Computed values

Calculations on Y2Ir2Cu (space group Immm) with HSE06 (remark: without LO-TO splitting) yield a highest zone-center phonon frequency of 206 cm⁻¹. Calculations on Au2HgGeTe4 (space group I-42m) (-0.5% uniaxial strain along [100]) with r²SCAN (remark: without LO-TO splitting) yield a highest zone-center phonon frequency of 207 cm⁻¹. With r²SCAN, we obtain for KLuS2 (space group R-3m) (on the lattice of KInS2) (remark: without LO-TO splitting) a highest zone-center phonon frequency of 296 cm⁻¹. When unstrained KLuS2 (R-3m) is measured, the highest zone-centre phonon is 287 cm⁻¹ (single crystal, 300 K, Raman). With HSE06, we obtain for L21 GaCo2Hf (remark: doubtful; without LO-TO splitting) a highest zone-center phonon frequency of 210 cm⁻¹. Calculations on Al2In2P3As (space group P-4m2) with PBEsol (remark: without LO-TO splitting) yield a highest zone-center phonon frequency of 413 cm⁻¹. With r²SCAN, we obtain for InCd2NaSe3S (space group Cm) (at the lattice parameters of NaCd2GaSe3S) (remark: without LO-TO splitting) a highest zone-center phonon frequency of 328 cm⁻¹. Calculations on AcRbS2 (space group P63/mmc) with r²SCAN (remark: without LO-TO splitting) yield a highest zone-center phonon frequency of 252 cm⁻¹. With PBEsol, we obtain for double perovskite TaAlSr2O6 (space group Fm-3m) (under biaxial strain of +3% in the (110) plane, other dimensions fixed) (remark: without LO-TO splitting) a highest zone-center phonon frequency of 792 cm⁻¹. Calculations on Pb2BaI6 (space group R-3m) with optB88-vdW (remark: without LO-TO splitting) yield a highest zone-center phonon frequency of 136 cm⁻¹. With PET-MAD-S 1.6 (machine-learned potential), we obtain for ScInAl2N4 (space group P2/m) (remark: without LO-TO splitting) a highest zone-center phonon frequency of 709 cm⁻¹. Calculations on PdRb2O2 (space group Immm) with PBEsol (remark: without LO-TO splitting) yield a highest zone-center phonon frequency of 502 cm⁻¹. With PET-OMat-S (machine-learned potential), we obtain for RbAgSe (space group P4/nmm) (remark: without LO-TO splitting) a highest zone-center phonon frequency of 128 cm⁻¹. Calculations on Sc2SeTe2 (space group R-3m) (applied [1-100]–[11-20] shear of +1.5%) with rVV10 (remark: without LO-TO splitting) yield a highest zone-center phonon frequency of 252 cm⁻¹. Calculations on ZrSSe (space group P21/m) ((100) biaxial strain, ε = +1.5%) with optPBE-vdW (remark: without LO-TO splitting) yield a highest zone-center phonon frequency of 295 cm⁻¹. With Stillinger-Weber (force field), we obtain for Zn3HgSeTe3 (space group R3m) (remark: without LO-TO splitting) a highest zone-center phonon frequency of 302 cm⁻¹. With r²SCAN, we obtain for SnHgK2Se4 (space group I-42m) ((001) biaxial strain, ε = -1.5%) (remark: without LO-TO splitting) a highest zone-center phonon frequency of 240 cm⁻¹.